Calculated properties

Crystal; Space group; Functional; Result; experiment
wurtzite GaN; P63mc; vdW-DF-cx; volume 11.5 Å³/atom; volume = 11.52 Å³/atom (diffraction)
Ba6BiB3S12; P21/c; revPBE+D3; volume 24.8 Å³/atom; volume = 25.68 Å³/atom (293 K, diffraction)
skutterudite cobalt triarsenide; -; r²SCAN+D4; lattice constant a 8.170 Å; a = 8.206 Å (skutterudite, 298 K)
dicobalt boride; I4/mcm; GGA-PBEsol; "lattice constant a 4.901 Å; lattice constant c 4.185 Å"; a = 5.014, c = 4.219 Å (Guinier powder XRD)